{"compound": "WPb₂O₅", "space_group": "C2/m, No. 12", "method": "HSE06", "calculated E_gap [eV]": 3.99, "experiment": "band gap = 3.9 eV (powder, UV/Vis reflectance absorption edge)"}
{"compound": "BeBaGe₂S₆", "space_group": "P1, No. 1", "method": "r2SCAN, on the structure from r2SCANh", "r2SCAN electronic dielectric constant ε∞": 5.40}
{"compound": "GdPt5B2", "space_group": "Cmc21", "method": "r2SCAN", "volume per atom [Å³ per atom]": 15.0}
{"compound": "SnV₂Sb₃", "space_group": "Cmcm, No. 63", "method": "r2SCAN", "net magnetic moment μ [μB/atom]": 0.00}
{"compound": "CdSrGe", "space_group": "P6₃/mmc, No. 194", "system": "non-spin-polarized", "method": "r2SCAN", "formation energy from the elements [eV/atom]": -0.57}
{"compound": "Rb2CoMnS4", "space_group": "C2", "method": "r2SCAN", "net magnetic moment μ [μB/atom]": 0.00}
{"compound": "Pt₃Rh₆B", "space_group": "P3̄1m, No. 162", "method": "r2SCAN", "calculated E_gap [eV]": 0.00}
{"compound": "Zr₃Li₃N₅", "space_group": "R3m, No. 160", "method": "r2SCAN", "theoretical density [g/cm3]": 4.82}
{"compound": "MgSO₄", "space_group": "P4̄3m, No. 215", "method": "HSE06", "formation energy from the elements [eV/atom]": -1.85, "experiment": "MgSO4 (orthorhombic): formation enthalpy = -1284.9 kJ/mol (298 K)"}
{"compound": "VTiLa₂O₆", "space_group": "P2₁/c, No. 14", "method": "r2SCAN", "largest site-resolved magnetic moment [Bohr magnetons]": 1.89, "saturation magnetization [T]": 0.00, "energy advantage of parallel spin alignment over the best alternative arrangement [meV per magnetic atom]": -40.6}
{"compound": "Bi₂SnCa₃Li₄", "space_group": "I4mm, No. 107", "method": "r2SCAN+rVV10", "formation energy from the elements [eV/atom]": -0.76}
{"compound": "Ac2NiMnO6", "space_group": "R-3", "method": "HSE06", "calculated lowest direct bandgap [eV]": 3.62, "theoretical density [g/cm3]": 9.18}
{"compound": "Lu2C2Te", "space_group": "C2/m", "method": "r2SCAN", "net magnetic moment μ [μB/atom]": 0.00}
{"compound": "GdCl₂", "space_group": "R3m, No. 160", "method": "r2SCAN+rVV10", "formation energy from the elements [eV/atom]": -2.43}
{"compound": "Sc4Ir7Sn6", "space_group": "Im-3m", "method": "PBE", "formation energy from the elements [eV/atom]": -0.61}
{"compound": "NaOH", "space_group": "C2/c, No. 15", "method": "PBE", "volume per atom [Å³ per atom]": 11.8, "experiment": "NaOH (P21/m): volume = 10.98 Å³/atom (diffraction)"}
{"compound": "Ni₂La₂O₅", "space_group": "C2/c, No. 15", "method": "r2SCAN+U", "theoretical density [g/cm3]": 6.88, "energy above the convex hull of competing phases [meV per atom]": 92}
{"compound": "PuO₃", "space_group": "Pm3̄m, No. 221", "method": "r2SCAN", "net magnetic moment μ [μB/atom]": 0.50}
{"compound": "Cr₃O₅", "space_group": "C2/c, No. 15", "method": "PBE+U", "net magnetic moment μ [μB/atom]": 1.00}
{"compound": "VRa₂NF₆", "space_group": "Cmmm, No. 65", "method": "r2SCAN+U", "net magnetic moment μ [μB/atom]": 0.00}
{"compound": "TaFe₂Si", "space_group": "Fm3̄m, No. 225", "method": "PBE", "bulk modulus K [GPa]": 234}
{"compound": "ZnRh₈", "space_group": "I4/mmm, No. 139", "method": "r2SCAN", "formation energy from the elements [eV/atom]": -0.04}
{"compound": "Mn₂Lu₂Se₅", "space_group": "C2/m, No. 12", "method": "r2SCAN+rVV10", "formation energy from the elements [eV/atom]": -1.54}
{"compound": "FeSr₂N₂", "space_group": "I4/mmm, No. 139", "method": "r2SCAN", "volume per atom [Å³ per atom]": 18.8}